DFT results

1. Be2GaGeSiN5 (No. 5): r²SCAN ΔHf -1.0 eV/atom
2. TiCo3Al2 (No. 164): r²SCAN density 6.49 g cm⁻³, E_compound − E_competing phases 34 meV atom⁻¹, cohesion energy 4.89 eV/atom, Fermi-level density of states 0.39 per eV per atom
3. Cu2Te3I2 (No. 166), (0001)-oriented surface: r2SCAN+rVV10 IP 5.4 eV
4. CuZr4Sn3Te4 (No. 111): GGA-PBEsol incompressibility 97 GPa
5. MgCrO4 (magnesium chromate(VI)) (No. 62): r²SCAN average volume per atom 13 Å³/atom [measured: MgCrO4 (Cmcm): volume 11.78 Å³/atom (diffraction)]
6. ordered In0.5Al0.5Te (No. 140), (110)-oriented surface: r²SCAN surface energy σ 0.1 J/m^2
7. Ti6O11 (No. 12): r²SCAN net spin moment 0.0 μB/atom
8. Ni5Be4Si2 (Immm), (100) surface, no spin: r²SCAN work function Φ 5.0 eV
9. HfPt5Ga2 (No. 139): r²SCAN ΔHf -0.9 eV/atom
10. VSbS3 (No. 148): HSE calculated band-gap energy 1.0 eV
11. Y2NiIr (Fm-3m), (111) surface: r²SCAN (remark: on (111), C next to Ni and Y, H to Ni) r²SCAN barrier height Eb for dissociative chemisorption of gaseous CH4 0.50 eV, r2SCAN activation energy for dissociation of adsorbed CH4 0.70 eV, DFT-r2SCAN transition-state energy for bond cleavage in CH4 0.50 eV
12. Cs2PbC14Bi6 (No. 1): r2SCAN+rVV10 ΔHf 0.0 eV/atom
13. BeSe (P42/mnm), (100) surface: r²SCAN surface energy σ 0.3 J/m^2
14. TlMg3In5Te12 (No. 5): r2SCAN+rVV10 net spin moment 0.0 μB/atom
15. Li3As4O12 (P-1), (001) surface: r2SCAN+rVV10 ionization potential (semilocal DFT) 9.62 eV, EA (semi-local DFT) 6.47 eV
16. BaTiGe3O9 (No. 188): r²SCAN calculated band-gap energy 3.7 eV
17. Pt15MoS16 (No. 12): HSE calculated band-gap energy 1.0 eV
18. Ho2MgRu2Si3 (No. 63): r²SCAN ΔHf -0.8 eV/atom
19. CsNi16Al10Te2 (No. 123): r²SCAN net spin moment 0.0 μB/atom
20. FeAl2Te4 (R-3m): r2SCAN+rVV10 calculated smallest direct gap 0.71 eV
21. TlBe31AsTe31 (No. 1): r²SCAN ΔHf -0.4 eV/atom
22. NdAgCl4 (No. 143): r2SCAN+rVV10 (remark: 4f moments left out) net spin moment 0.0 μB/atom
23. alpha-quartz-type GaAsO4 (P3121): HSE calculated smallest direct gap 5.49 eV, calculated band gap with SOC 5.42 eV
24. LiSr2CuAs2 (No. 187): r2SCAN+rVV10 calculated smallest direct gap 0.90 eV
25. Re7Os (Fm-3m): r²SCAN net spin moment 0.0 μB/atom
26. Hf2Ti9SbO24 (P2): HSE average volume per atom 11 Å³/atom
27. Pb8RhTi15O39F (Cm), (100) surface: r²SCAN (remark: may be polar) surface energy σ 0.7 J/m^2
28. PtZr8P4Se8 (R-3m): r²SCAN shear modulus G 36 GPa, Young modulus 94 GPa
29. AgInSiS4 (No. 82), boron-on-silicon substitution (B_Si): the study of a defect (r2SCAN, against HSE06's band edges, with one trapped carrier's self-interaction removed) E_f(defect) at EF = (EV + EC)/2 for the most favorable chemical potentials 0.60 eV
30. PbBiMn2AlO8 (C2/m): r2SCAN+U+rVV10 average volume per atom 12 Å³/atom
31. AuGaS2 (Ibam): r2SCAN+rVV10 ΔHf -0.5 eV/atom
32. Pd4Hg2SbTe2 (P63/mmc): r²SCAN net spin moment 0.0 μB/atom